{"formula": "LaPd5", "sg": "F-43m", "case": "lattice fixed to that of LaCu5", "xc": "r²SCAN", "bulk modulus B_0 [GPa]": 292}
{"formula": "Pt2Ag5Au5", "sg": "Pmmm", "case": "-2% uniaxial deformation along [010]", "xc": "r²SCAN", "remark": "doubtful", "energy relative to the unstrained structure [meV per atom]": 1.585}
{"formula": "FeCo2PtN", "sg": "P4/mmm", "case": "(001) in-plane biaxial strain of +2%, no out-of-plane cell relaxation", "xc": "r2SCAN-L", "density of states N(E) averaged over approximately E_F ± 0.2 eV [states/eV per atom]": 0.654, "spin polarization ratio near the Fermi energy [%]": -65.67, "max. atomic spin moment m_s [Bohr magnetons]": 2.759}
{"formula": "Pt2CoPdNi4Si4", "sg": "Amm2", "case": "(001) biaxial strain, ε = +0.5%", "xc": "r²SCAN", "density of states N(E) averaged over approximately E_F ± 0.4 eV [states/eV per atom]": 0.345, "energy relative to the unstrained structure [meV per atom]": 0.589, "average in-plane stress (tensile positive) [GPa]": 1.513}
{"formula": "Pb3SnS2Se2", "sg": "Pmm2", "xc": "r²SCAN", "remark": "doubtful: the gap is so narrow that the bands may be inverted", "CBM effective mass [m_0]": 0.14}
{"formula": "MgCo2Pb", "sg": "P4/mmm", "xc": "PBEsol", "volume per atom [Å³ per atom]": 14.5}
{"formula": "andalusite (Al2SiO5)", "xc": "SevenNet-0+D3(BJ) (machine-learned potential)", "volume per atom [Å³ per atom]": 10.8, "expt.": "volume 10.71 Å³/atom (295 K, diffraction)"}
{"formula": "RuAlO3", "sg": "R-3", "xc": "PBEsol", "heat of formation [eV/atom]": -1.89}
{"formula": "MgZn3Hg2S6", "sg": "P1", "xc": "r2SCAN+SOC", "CBM effective mass [m_0]": 0.18}
{"formula": "Nb3ZrBi2P2", "sg": "P3m1", "xc": "PET-OMat-S (machine-learned potential)", "volume per atom [Å³ per atom]": 20.5}
{"formula": "CaH2Te2", "sg": "P-3m1", "xc": "LDA", "remark": "without LO-TO splitting", "maximum zone-center phonon frequency (no LO-TO splitting) [cm^-1]": 1963}
{"formula": "CaCuO2", "sg": "Cmmm", "case": "+1% uniaxial deformation along [001]", "xc": "vdW-DF-cx", "density of states N(E) averaged over approximately E_F ± 0.2 eV [states/eV per atom]": 0.265}
{"formula": "WCo2Ni", "sg": "P4/mmm", "case": "+1.2% uniaxial deformation along [001]", "xc": "SevenNet-0 (machine-learned potential)", "volume per atom [Å³ per atom]": 11.8}
{"formula": "NbS3", "sg": "Cmcm", "xc": "PBEsol+DMFT", "largest lasting magnetic moment of any d shell in the paramagnetic regime [Bohr magnetons]": 0.072, "largest equal-time local magnetic moment of any d shell [Bohr magnetons]": 1.641, "quasiparticle mass renormalization": 1.076}
{"formula": "Si2H4O2SSe", "sg": "Pc", "xc": "optB88-vdW", "calculated direct gap E_g,dir [eV]": 3.280}
{"formula": "BaAu2HfS4", "sg": "I222", "xc": "MS0", "calculated energy gap [eV]": 1.50}
{"formula": "AuInS2", "sg": "P42/m", "xc": "PET-OMat-S (machine-learned potential)", "remark": "without LO-TO splitting", "maximum zone-center phonon frequency (no LO-TO splitting) [cm^-1]": 329}
{"formula": "ScNi5", "sg": "P6/mmm", "xc": "CHGNet 0.3.0 (machine-learned potential)", "volume per atom [Å³ per atom]": 12.8, "expt.": "volume 12.34 Å³/atom (diffraction)"}
{"formula": "W2HfS5Te", "sg": "Cm", "xc": "HLE17", "calculated direct gap E_g,dir [eV]": 0.446}
{"formula": "Ti3MoRu3Co", "sg": "P4mm", "xc": "CHGNet 0.3.0 (machine-learned potential)", "volume per atom [Å³ per atom]": 14.3}
{"formula": "SrSbS4", "sg": "P-1", "xc": "HSE06", "calculated direct gap E_g,dir [eV]": 1.592}
{"formula": "Y2Pt4MgGa", "sg": "P-3m1", "xc": "OFR2", "density of states N(E) averaged over approximately E_F ± 0.2 eV [states/eV per atom]": 0.425}
{"formula": "Nb4CrB6", "sg": "Cmmm", "xc": "PBEsol", "volume per atom [Å³ per atom]": 10.2}
{"formula": "MnIr3", "sg": "Cmcm", "xc": "r²SCAN", "magnetic moment per atom [Bohr magnetons per atom]": 0.00}
{"formula": "HfFe2In", "sg": "P4/mmm", "xc": "r2SCAN+SOC", "density of states N(E) averaged over approximately E_F ± 0.2 eV [states/eV per atom]": 0.856, "max. atomic spin moment m_s [Bohr magnetons]": 1.945, "maximum absolute local orbital moment [Bohr magnetons]": 0.099}
{"formula": "ZrSn2S3Se3", "sg": "R3", "xc": "HSE06", "calculated energy gap [eV]": 1.10}
{"formula": "CoSnCl6", "sg": "R-3", "xc": "r²SCAN", "magnetic moment per atom [Bohr magnetons per atom]": 0.38}
{"formula": "AgCu7", "sg": "R-3m", "xc": "mBEEF", "remark": "doubtful: it includes the strain energy of another functional's geometry", "heat of formation [eV/atom]": 0.06}
{"formula": "cubic Ca2Ge", "xc": "r²SCAN", "volume per atom [Å³ per atom]": 30.8, "expt.": "Ca2Ge (P63mc): volume 31.39 Å³/atom (diffraction)"}
{"formula": "TiNi2Al5", "sg": "Cm", "xc": "HSE06", "density of states N(E) averaged over approximately E_F ± 0.2 eV [states/eV per atom]": 0.289}
{"formula": "Eu2InBi5", "sg": "I4/mmm", "xc": "HSE06", "remark": "not the ground state", "heat of formation [eV/atom]": -0.50}
{"formula": "Au2AgSb", "sg": "P4/mmm", "case": "lattice fixed to that of Pd2AgSb", "xc": "MS0", "density of states N(E) averaged over approximately E_F ± 0.2 eV [states/eV per atom]": 0.286, "average band velocity magnitude at E_F [10⁵ m/s]": 10.38}